DFT results

When Ba2 Ge1 O2 Te2 (#11) is calculated with PBEsol, the calculated electronic band gap is 0.72 eV.
When N2 Se1 Ti2 (#12) is calculated with r²SCAN, the calculated electronic band gap is 0.00 eV.
When the (100) surface of CsAgCl2 (P4/nmm) (5.0 Å film) is calculated with HSE06, the calculated electronic band gap is 4.28 eV. When CsAgCl2 (Cmcm) is measured, the optical gap is 4.38 eV (powder, indirect, microcrystals grown with NaCl additive (Na/Ag = 0.5), Tauc plot).
We ran HSE06 on the (11-20) N1 Ta1 V1 surface (#156) (6.0 Å thick film) and found that its calculated electronic band gap is 0.00 eV.
We ran HSE06 on Cd6Zn3HgSe2Te8 (Pm) and found that its calculated electronic band gap is 1.25 eV.
When Cd1 Ge1 N2 (#33) is calculated with PBEsol, the calculated electronic band gap is 1.08 eV.
We ran HSE06 on the (111) Ga1 Rh3 surface (#221) (10.9 Å thick film) and found that its calculated electronic band gap is 0.00 eV.
We ran HSE06 on Cd3 Pb1 S2 Se2 (#8) and found that its calculated electronic band gap is 2.05 eV.
We ran HSE06 on the (001) Ca4 Mg1 surface (#114) (7.7 Å thick film) and found that its calculated electronic band gap is 0.00 eV.
When As2 Cs1 In1 Mg1 (#12) is calculated with MS0, the calculated electronic band gap is 1.01 eV.
We ran HSE06 on the (11-20) surface of MgCN2 (R-3m) (9.8 Å film) and found that its calculated electronic band gap is 4.73 eV.
When O5 Ta1 V1 (#85) is calculated with RS-DDH, the calculated electronic band gap is 3.40 eV.
When the (100) Cu8 Si1 surface (#139) (15.0 Å thick film) is calculated with HSE06, the calculated electronic band gap is 0.00 eV.
We ran r2SCAN-L on Ru6 Ta2 Ti3 W1 (#71) and found that its calculated electronic band gap is 0.00 eV.
We ran GW (G₀W₀@r2SCAN) on ordered Zr₀.₅Ti₀.₅O₂ (#113) and found that its calculated electronic band gap is 3.94 eV. Measurements on Zr0.5Ti0.5O2 (alloy, Pbcn) find a band gap of 3.65 eV (diffuse reflectance at room temperature).
We ran r²SCAN on the (10-10) C3 Nb4 V2 surface (#157) (4.6 Å thick film) and found that its calculated electronic band gap is 0.00 eV.
We ran mBEEF on Ag (Fm-3m) and found that its calculated electronic band gap is 0.00 eV. Measurements on it find a band gap of 0 eV (a metal, no gap).
When the (110) surface of Ag9Cu (P4/m) (9.0 Å film) is calculated with HSE06, the calculated electronic band gap is 0.00 eV.
We ran HSE12s on Al3 Cu2 Ru1 (#123) and found that its calculated electronic band gap is 0.00 eV.
We ran vdW-DF3-opt2 on a (110)-oriented slab of La1 Pt1 (~13 Å thick, outermost La replaced by Sc) and found that its calculated electronic band gap is 0.00 eV.
We ran EV93 on the (010) F3 In2 surface (#12) (6.5 Å thick film) and found that its calculated electronic band gap is 1.26 eV.
When the (100) Au1 Sr1 Zn3 surface (#107) (8.5 Å thick film) is calculated with HSE06, the calculated electronic band gap is 0.00 eV.
When the (001) ordered Mg₀.₅Hg₀.₅O surface (#15) (5.3 Å thick film) is calculated with PBEsol, the calculated electronic band gap is 2.48 eV.
We ran HSEsol on the (100) β-TaNO surface (9.8 Å thick film) and found that its calculated electronic band gap is 2.66 eV. In the lab, bulk TaNO (P21/c) shows a band gap of 2.4 eV.